With LDA, we obtain for Re3Se2Te4 in P-6m2 a net magnetic moment of 0.00 μB per atom.
With PET-OMat-S (machine-learned potential), we obtain for SnHg4SeTe4 in Imm2 (remark: without LO-TO splitting) a highest zone-center phonon frequency of 131 cm⁻¹.
Calculations on RbIF in I4/mmm with PBE0 yield a theoretical smallest direct gap of 3.376 eV.
Experimentally, PbO2 (P42/mnm) at ambient pressure has a volume of 13.87 Å³/atom (diffraction). Calculations on fluorite-type PbO2 (at 1.5 GPa) with rSCAN yield a volume of 12.4 Å³ per atom.